Calculated properties

Q: What does PBEsol give for Sr₂AgZn₂Sb₃ [P6₃/mmc, no. 194] (at a pressure of 0.5 GPa)?
A: The volume is 27 Å³/atom.

Task: estimate the r2SCAN result for AsNiO3 [Pnma] (remark: not the ground state).
Answer: net magnetic moment 0.3 μB/atom

Task: estimate the MACE-MPA-0 (machine-learned potential) result for CdBi₂S₄ [C2/m, no. 12].
Answer: bulk modulus 28 GPa

Q: What does AM05 give for CH₅NS₂ [Pc, no. 7] (at a pressure of 4 GPa)?
A: The theoretical band gap is 1.2 eV.

Q: What does N12 give for SrYFe2O5 [P4/mmm]?
A: The density of states within about 0.2 eV of the Fermi level is 0.551 states/eV per atom, the spin polarisation near the Fermi level is -44.87 % and the largest spin moment on one atom is 2.561 μB.

Task: estimate the HSE06 result for V₃Pb [Cmcm, no. 63].
Answer: density of states within about 0.2 eV of the Fermi level 0.486 states/eV per atom, shear modulus (Hill average) 62.07 GPa, Young's modulus (Hill average) 160.8 GPa, Poisson's ratio (Hill average) 0.295, longitudinal speed of sound in a polycrystal 4.748 km/s and transverse speed of sound in a polycrystal 2.558 km/s

Task: estimate the PBEsol+DMFT result for NiIr₂Se₄ [C2/m, no. 12] (uniaxially strained by -2.4% along [001], zero transverse strain).
Answer: largest lasting moment of a d shell in the paramagnet 0.393 μB, largest instantaneous moment of a d shell 1.038 μB and mass enhancement of the quasiparticles 1.592

Task: estimate the r2SCAN result for Sc₂Fe₂CoAl [C2/m, no. 12] (under biaxial strain of +1% in the (100) plane).
Answer: net magnetic moment 0.7 μB/atom

Q: What does LAK give for Hf₂CN [C2/m, no. 12] (at a pressure of 4.5 GPa)?
A: The density of states within about 0.2 eV of the Fermi level is 0.203 states/eV per atom.

Q: What does PBEsol give for MnNi₃Ga₂ [P3̄m1, no. 164] (uud spin arrangement)?
A: The mean distance to the nearest neighbour is 2.446 Å.

Task: estimate the LAK result for L21-TiNi₂Al (under biaxial strain of +0.8% in the (001) plane).
Answer: theoretical band gap 0.0 eV
Measurements on unstrained TiNi2Al (Heusler, Fm-3m) find a band gap of 0 eV (a metal, no gap).

Q: What does HSE06 give for W₂Se₃Te [P3m1, no. 156]?
A: The theoretical smallest direct gap is 1.433 eV.

Q: What does r2SCAN give for CoZr4N5 [I4/m] (spins alternating (001) planes)?
A: The density of states within about 0.4 eV of the Fermi level is 0.280 states/eV per atom and the largest spin moment on one atom is 2.075 μB.

Q: What does r2SCAN give for Ti3Cu2Al [P4/mmm]?
A: The formation energy is -0.2 eV/atom.

Q: What does LDA give for Ba₂OsP₂ [I4/mmm, no. 139]?
A: The density of states within about 0.2 eV of the Fermi level is 0.539 states/eV per atom, the spin polarisation near the Fermi level is -31.17 % and the largest spin moment on one atom is 0.350 μB.

Q: What does r2SCAN+D3(BJ) give for C₁₈H₁₀F₂N₂O₄ [P1̄, no. 2] (at a pressure of 1 GPa)?
A: The volume is 9 Å³/atom.
As measured, C18H10F2N2O4 (P-1) at ambient pressure has a volume of 10.92 Å³/atom (293 K, diffraction).

Q: What does PBEsol give for HoSb₂O₄I [P4/mmm, no. 123]?
A: The formation energy is -2.0 eV/atom.

Task: estimate the r2SCAN result for MgAg2HfSe4 [I-4].
Answer: mean electron effective mass 0.67 m_e

Task: estimate the r2SCAN+D3(BJ) result for trigonal elemental selenium [P3₁21, no. 152].
Answer: lattice constant c 5.020 Å, density 4.853 g/cm³, mean distance to the nearest neighbour 2.383 Å, shortest distance from Se to its first shell of neighbours 2.383 Å and longest distance from Se to its first shell of neighbours 2.383 Å
In the lab, it shows a = 4.364, c = 4.959 Å (trigonal A8, 298 K) and a density of 4.81 g/cm³ (gray (metallic), hexagonal, 293 K).

Task: estimate the B1WC result for RuFeP₄ [P2/m, no. 10] (under biaxial strain of -1% in the (001) plane).
Answer: theoretical band gap 1.4 eV

Task: estimate the PBEsol result for stannous sulfide [P6₃/mmc, no. 194].
Answer: theoretical band gap 0.0 eV
Experimentally, SnS (orthorhombic, Pnma) has a band gap of 1.09 eV (300 K).

Task: estimate the EAM (force field) result for TiNiCu₂ [P4/nmm, no. 129] (remark: doubtful: it relaxed to a cell whose proportions differ from the given one's by over 8%).
Answer: volume 13 Å³/atom

Task: estimate the PET-MAD-S 1.6 (machine-learned potential) result for Ti₃ZnIn₂ [P4/mmm, no. 123].
Answer: lowest optical phonon at the zone centre (negative if imaginary) 74.12 cm⁻¹

Q: What does r2SCAN+rVV10 give for silicon ditelluride [Pa3̄, no. 205] (uniaxially strained by +1.6% along [111], zero transverse strain)?
A: The theoretical band gap is 0.0 eV.

Q: What does PBEsol+U give for Ca₂HfTiO₆ [I4/m, no. 87] (+0.8% axial strain in the [100] direction)?
A: The energy relative to the unstrained cell is 0.511 meV/atom and the uniaxial stress, positive in tension is 1.718 GPa.

Task: estimate the r2SCAN+rVV10 result for C6H8N2O3 [C2/c] (at 3 GPa).
Answer: volume 8 Å³/atom
Experimentally, C6H8N2O3 (C2/c) at ambient pressure has a volume of 9.15 Å³/atom (120 K, diffraction).

Q: What does TM give for HfTiSnS₆ [Cm, no. 8]?
A: The hole mass (harmonic mean over directions) is 0.920 m_e.

Task: estimate the mTASK result for LiCrTe₂ [P3̄m1, no. 164] (↑↑ spin arrangement).
Answer: theoretical band gap 0.0 eV

Q: What does LAK give for K₃RbCl₈F₄ [I4/mmm, no. 139]?
A: The theoretical band gap is 3.1 eV.

Q: What does HISS give for LiAgSc₂Se₄ [I4̄, no. 82]?
A: The mean electron effective mass is 0.90 m_e.

Task: estimate the PBEsol result for Cr₇Ge [Pm3̄, no. 200].
Answer: reflectance at 589 nm 66.98 %, refractive index at 589 nm 4.074, refractive index at 193 nm 1.143 and extinction coefficient at 193 nm 2.472

Task: estimate the r2SCAN+rVV10 result for Mn₂CrSe₆ [C2/m, no. 12].
Answer: net magnetic moment 0.9 μB/atom